[DFT-PBEsol] AlB2N2P (space group Cm): lattice constant a = 7.487 Å, lattice constant b = 2.523 Å, lattice constant c = 8.088 Å, density = 2.477 g/cm³, mean distance to the nearest neighbour = 1.602 Å, β of the conventional cell = 109.2 °
[DFT-PBE] Sn2CSi5 (space group Cm): mean distance from the C site to its 4 nearest neighbours = 2.080 Å
[DFT-PBEsol] Ti2SiGe (space group Pmmm), [001] axis strained uniaxially by -1%: density of states within about 0.2 eV of the Fermi level = 0.588 states/eV per atom, energy relative to the unstrained cell = 0.382 meV/atom, uniaxial stress, positive in tension = -0.631 GPa
[PBE+D3] GaAlAsSb (space group P3m1): elastic constant C33 = 126.7 GPa, elastic constant C44 = 26.74 GPa, Poisson's ratio (Hill average) = 0.256, Vickers hardness (empirical estimate) = 5.127 GPa, longitudinal speed of sound in a polycrystal = 4.756 km/s, transverse speed of sound in a polycrystal = 2.722 km/s
[DFT-PBEsol] intermetallic Fe2Pt3Co3 (space group P4mm), biaxially strained by +0.8% in the (001) plane: net magnetic moment = 1.46 μB per atom
[DFT-PBEsol] Zr3CN (space group R3c), +2% biaxial strain in (10-10), no Poisson relaxation: density of states within about 0.2 eV of the Fermi level = 0.782 states/eV per atom
[GW (G0W0 from PBE)] AlB2N3 (space group Cm), +2% [001] uniaxial strain, lateral dimensions fixed: calculated smallest direct gap = 4.606 eV
[DFT (LDA)] zinc-blende gallium bismuthide (space group F-43m), at the lattice parameters of GaSb: density of states within about 0.2 eV of the Fermi level = 0.093 states/eV per atom
[DFT-PBE] sodium platinum carbide Na2PtC2 (space group P-3m1): density = 4.684 g/cm³, mean distance to the nearest neighbour = 1.981 Å, lattice constant a = 4.566 Å, lattice constant c = 5.205 Å, mean distance from the Na site to its 3 nearest neighbours = 2.696 Å [measured: a = 4.503, c = 5.205 Å (powder)]
[AM05] cubic calcium fluoride, biaxially strained by -0.5% in the (111) plane: volume = 13.5 Å³ per atom [measured: unstrained CaF2 (Fm-3m): volume = 13.59 Å³/atom (diffraction)]
[RPBE] MgCrO4 (magnesium chromate) (space group I4_1/amd) (remark: doubtful): mean electron effective mass = 2.32 electron masses
[DFT-PBEsol] Cd4TeSe3 (space group P-43m) (remark: without LO-TO splitting): highest zone-center phonon frequency = 177 cm⁻¹
[LDA (VWN)] hafnium zirconium titanium nitride HfZr2Ti3N6 (space group Cm): calculated band gap = 0.00 eV
[LAK] cubic double perovskite Ba2ScTaO6: calculated smallest direct gap = 3.761 eV [measured: band gap = 4.66 eV (powder, diffuse reflectance)]
[PET-OMat-S (machine-learned potential)] niobium titanium silicide NbTiSi4 (space group Amm2): bulk modulus = 144 GPa
[DFT (LDA)] intermetallic PdPt2Ni (space group Pmmm), [010] axis strained uniaxially by -2.4% (remark: doubtful): volume = 13.5 Å³ per atom
[SevenNet-l3i5 (machine-learned potential)] intermetallic AuPb4 (space group Ccce), relaxed from Aea2: volume = 29.6 Å³ per atom
[MACE-MPA-0 (machine-learned potential)] silicon-II, [110] axis strained uniaxially by +3%: volume = 15.4 Å³ per atom [measured: unstrained Si (Fd-3m): volume = 20.02 Å³/atom (diffraction)]
[DFT-PBE] TiAl (titanium aluminide) (space group P-6m2): lowest optical phonon at the zone centre (negative if imaginary) = 178.7 cm⁻¹
[DFT-r2SCAN] Ba4Y2ScInSe10 (space group Cm): volume = 29.9 Å³ per atom
[DFT-PBEsol] As2S3 (arsenic(III) sulfide), ultrathin sheet, in-plane uniaxial ε = -1%, ⊥ shortest lattice translation: lowest optical phonon at the zone centre (negative if imaginary) = 33.41 cm⁻¹
[HSE06@PBE] indium gallium nitride InGa5N6 (space group Cm), biaxially strained by +4.5% in the (001) plane: calculated smallest direct gap = 1.925 eV
[DFT-r2SCAN] NbN (space group Fm-3m) (remark: doubtful: the cell's symmetry or starting geometry may have kept it from a lower structure): bulk modulus = 325 GPa [measured: bulk modulus = 348 GPa]
[DFT-PBE] Hg2Zn2SeTe3 (space group Pm), biaxially strained by +2% in the (001) plane: lattice constant a = 7.875 Å, lattice constant b = 4.538 Å, lattice constant c = 14.64 Å, density = 6.413 g/cm³, mean distance to the nearest neighbour = 2.680 Å, shortest distance from Zn to its first shell of neighbours = 2.483 Å